* RbAsF6 (space group #148), -1.6% uniaxial strain along [0001]: MACE-MPA-0 (machine-learned potential) mean atomic volume 18.0 Å3/atom
* AlN, +3% biaxial strain in the (0001) plane, other dimensions held: r²SCAN frequency of the lowest Γ-point optical mode (negative values denote imaginary frequencies) 254.5 cm-1, mean clamped-ion dielectric constant 4.306; vs lab value: unstrained AlN (P63mc): electronic permittivity = 4.6
* SnO, sheet, -1.5% uniaxial strain along a shortest lattice vector: PET-OMat-S (machine-learned potential) strain energy per atom -0.028 meV per atom, in-plane uniaxial stress (+ tensile, − compressive) -0.007 N/m
* HfCl4 (space group #13): PBE+D3(BJ) mean atomic volume 27.3 Å3/atom; vs lab value: volume = 27.35 Å³/atom (diffraction)
* ordered Cd0.5Zn0.5S (space group #164): r2SCAN+rVV10 mean atomic volume 21.8 Å3/atom
* MnFeSb (space group #189), on the lattice of MnFeAs: AM05 total magnetic moment per atom 1.40 Bohr magnetons per atom
* ordered GeS0.5Se0.5 (space group #31), -1.5% biaxial strain in the (010) plane, other dimensions held: LDA calculated minimum direct energy gap 0.817 eV; vs lab value: unstrained GeS0.5Se0.5 (alloy, Pnma): smallest direct gap = 1.38 eV (polarised absorption and photoreflectance)
* Ba2TiSnO6 (space group P4/mmm), +1% biaxial strain in the (001) plane: PBEsol calculated band gap 1.79 eV
* rhombohedral Fe2S3O12, +1% biaxial strain in the (0001) plane: PBEsol out-of-plane strain ε⊥ for the (0001) orientation -0.922 %
* AlAs, +1% biaxial strain in the (001) plane: PBEsol harmonic mean of the directional hole effective masses 0.209 m₀, strain energy per atom 1.499 meV per atom, half-trace of the in-plane stress tensor (compression negative) 1.013 GPa
* ordered GaSe0.5S0.5 (space group #156): PBE+D3(BJ) calculated minimum direct energy gap 1.126 eV
* Mg2ZrTiO6 (space group P4/mmm): PBEsol density ρ 3.843 g cm⁻³, avg. NN distance rNN 2.101 Å, cell parameter a 5.557 Å, lattice constant c 3.970 Å, ⟨dNN⟩ (Mg site, 12-fold coordination) 2.789 Å